DFT results

[optB88-vdW] Nb5Al2C3 (space group R-3m, no. 166): net magnetization = 0.0 μ_B/atom
[revTPSS] Ni (space group Fm-3m): net magnetization = 0.7 μ_B/atom [expt.: saturation moment per atom 0.62 μB (0 K)]
[r²SCAN+U] Ca(VO)2(PO4)2 (space group Fdd2, no. 43) (remark: the magnetic order is undecided): net magnetization = 0.1 μ_B/atom
[DFT-r2SCAN] L12-ordered CoPt3 (remark: the magnetic order is undecided): net magnetization = 0.0 μ_B/atom [expt.: saturation moment per atom 0.7 μB]
[DFT-HSE06] Na2GeSe3 (space group P2_1/c, no. 14): net magnetization = 0.0 μ_B/atom
[r²SCAN+rVV10] In2AlAsSe3 (space group P1, no. 1): net magnetization = 0.0 μ_B/atom
[DFT-r2SCAN] AgGe2As3 (space group Cc, no. 9): net magnetization = 0.0 μ_B/atom
[r²SCAN+rVV10] CuIn3P2Te2 (space group P-4m2, no. 115): net magnetization = 0.0 μ_B/atom
[PBE0] MgV2O5 (space group Cmcm, no. 63): net magnetization = 0.0 μ_B/atom
[r²SCAN+rVV10] Pm6HgSe4 (space group Cmcm, no. 63) (remark: 4f moments left out; the magnetic order is undecided): net magnetization = 0.1 μ_B/atom
[r²SCANh] TiMoN2 (space group P6_3/mmc, no. 194): net magnetization = 0.2 μ_B/atom
[DFT-r2SCAN] PbDy2Te4 (space group P2/m, no. 10) (remark: 4f moments left out): net magnetization = 0.0 μ_B/atom
[DFT-r2SCAN] Cs2HfTe3 (space group Cmcm, no. 63): net magnetization = 0.0 μ_B/atom
[DFT-r2SCAN] Mg5Ga6 (space group Cmmm, no. 65): net magnetization = 0.0 μ_B/atom
[r²SCAN+rVV10] CuIn2Se4 (space group I-4): net magnetization = 0.0 μ_B/atom
[DFT-r2SCAN] Zr2GeN (space group P6_3/mmc, no. 194): net magnetization = 0.0 μ_B/atom